{"formula": "ordered NiSi₀.₇₅Ge₀.₂₅", "sg": "Pm, No. 6", "xc": "PBEsol", "remark": "doubtful: it includes the strain energy of another functional's geometry", "ΔEf [eV per atom]": -0.52}
{"formula": "zinc-blende SiGe", "sg": "F-43m", "case": "1 + 1 superlattice", "xc": "r2SCAN", "average volume per atom [Å³/atom]": 21.3}
{"formula": "WSeS (tungsten sulfide selenide)", "sg": "P6̄m2, No. 187", "case": "4/4 superlattice", "xc": "PBE+D3(BJ)", "average volume per atom [Å³/atom]": 18.6}
{"formula": "WHfO₄", "sg": "Cmmm, No. 65", "xc": "PBE", "ΔEf [eV per atom]": -2.45}
{"formula": "HfZr3N4", "sg": "Cmmm", "xc": "BLYP", "near-Fermi-level density of states (DOS, window half-width ≈ 0.4 eV) [states/eV per atom]": 0.329}
{"formula": "Th₂SiGeTe₂", "sg": "P4/nmm, No. 129", "case": "2/2 superlattice", "xc": "r2SCAN", "remark": "doubtful: the k-mesh, or the interpolation on it, may be too coarse", "near-Fermi-level density of states (DOS, window half-width ≈ 0.4 eV) [states/eV per atom]": 0.214}
{"formula": "TaMoN2", "sg": "P-6m2", "xc": "PET-OMat-S (machine-learned potential)", "elastic constant C44 [GPa]": 162.1, "polycrystalline Poisson's ratio ν (Hill average)": 0.278, "longitudinal sound velocity vl (polycrystalline) [km s⁻¹]": 7.069, "polycrystalline transverse sound velocity [km s⁻¹]": 3.919, "Debye temperature from elastic wave velocities [K]": 592.4}
{"formula": "TaWMo4", "sg": "Cmme", "case": "2 + 2 superlattice", "xc": "PET-MAD-S 1.6 (machine-learned potential)", "incompressibility [GPa]": 184}
{"formula": "ZrTe₂ (zirconium(IV) telluride)", "case": "two-dimensional crystal", "xc": "PBE+D3(BJ)", "a-axis length [Å]": 3.890, "nearest-neighbor distance averaged over all atoms [Å]": 2.898, "vertical distance between the top and bottom atoms [Å]": 3.662}
{"formula": "InTe (indium(II) telluride)", "case": "two-dimensional crystal, 2L, θ = 180°, Te atop Te", "xc": "PBE+D3(BJ)", "computed Eg^dir [eV]": 1.266}
{"formula": "Ge (germanium)", "xc": "LDA", "average volume per atom [Å³/atom]": 22.8, "measured": "volume = 22.63 Å³/atom (298 K, diffraction)"}
{"formula": "ZrS2", "case": "sheet, two layers, parallel, S over S", "xc": "HSE06", "computed Eg [eV]": 1.78}
{"formula": "anatase hafnium(IV) oxide", "xc": "HSEsol", "computed Eg [eV]": 5.95, "measured": "HfO2 (monoclinic, P21/c): band gap = 5.8 eV"}
{"formula": "ordered PdGe₀.₅Si₀.₅", "sg": "Pmn2₁, No. 31", "xc": "PET-OMAD-S (machine-learned potential)", "average volume per atom [Å³/atom]": 15.2}
{"formula": "Hf₄CN", "sg": "I4̄m2, No. 119", "xc": "PET-OMAD-S (machine-learned potential)", "elastic constant C44 [GPa]": 83.84, "Γ-point frequency of the computational cell's topmost phonon branch [cm-1]": 614.0}
{"formula": "Pb₃CdTe₄", "sg": "C2/m, No. 12", "xc": "LDA", "ΔEf [eV per atom]": -0.33}